Task: estimate the DFT (r2SCAN) result for orthorhombic platinum digermanide (PtGe2) [Pnnm] (-1% biaxial strain in the (001) plane) (remark: without LO-TO splitting).
Answer: top zone-centre optical mode 251 cm^-1

Task: estimate the DFT (PBEsol) result for hexagonal SrSb [P63/mmc] (remark: without LO-TO splitting).
Answer: top zone-centre optical mode 137 cm^-1

Q: What does PET-OMAD-S (machine-learned potential) give for hexagonal Ca2Hg2SiGe [P-6m2] (remark: without LO-TO splitting)?
A: The top zone-centre optical mode is 270 cm^-1.

Task: estimate the DFT (PBEsol) result for Sr2AsI [R-3m] (+3% uniaxial strain along [1-100]) (remark: without LO-TO splitting).
Answer: top zone-centre optical mode 152 cm^-1

Task: estimate the DFT (r2SCAN) result for orthorhombic Hf2PdSi2 [Immm] (remark: without LO-TO splitting).
Answer: top zone-centre optical mode 461 cm^-1

Q: What does rVV10 give for SnPtS2Se2 [P-3m1] (+2% biaxial strain in the (0001) plane) (remark: without LO-TO splitting)?
A: The top zone-centre optical mode is 285 cm^-1.

Task: estimate the DFT (r2SCAN) result for CuAu-type copper gallium diselenide (remark: without LO-TO splitting).
Answer: top zone-centre optical mode 261 cm^-1
When CuGaSe2 (I-42d) is measured, the highest zone-centre phonon is 257 cm⁻¹ (polarised infrared reflectivity).

Q: What does DFT (PBEsol) give for orthorhombic Mg4ZnO5 [Immm] (remark: without LO-TO splitting)?
A: The top zone-centre optical mode is 609 cm^-1.

Task: estimate the PET-OMat-S (machine-learned potential) result for hexagonal Sc4InGaN2 [P-6m2] (remark: without LO-TO splitting).
Answer: top zone-centre optical mode 452 cm^-1

Task: estimate the hybrid DFT (HSE06) result for orthorhombic scandium(III) selenide (Sc2Se3) [Pnma] (+3% biaxial strain in the (001) plane) (remark: without LO-TO splitting).
Answer: top zone-centre optical mode 279 cm^-1

Task: estimate the DFT (PBEsol) result for BaNi2Si2O7 [I4/mmm] (remark: not the ground state; without LO-TO splitting).
Answer: top zone-centre optical mode 782 cm^-1

Task: estimate the hybrid DFT (HSE06) result for tetragonal YSc2InN [P4/mmm] (+1.5% uniaxial strain along [110], other dimensions held) (remark: without LO-TO splitting).
Answer: top zone-centre optical mode 474 cm^-1